Q: What does BLYP give for Co3 Cu1 (P-6m2, hexagonal)?
A: The calculated E_gap is 0.00 eV.

Q: What does PBE+D3(BJ) give for Mo2SSe3 (P-6m2) (-1.5% biaxial strain in the (0001) plane, other dimensions held)?
A: The electron effective mass m* is 0.59 m0.

Q: What does HSE06@PBE give for SnSi7C8 (Cm) (+4.5% shear strain between [001] and [010])?
A: The calculated minimum direct energy gap is 2.584 eV.

Task: estimate the r2SCAN result for rock-salt SrS (Fm-3m).
Answer: V/N 27.6 Å3/atom
Experiment gives SrS (Fm-3m) a volume of 27.14 Å³/atom (diffraction).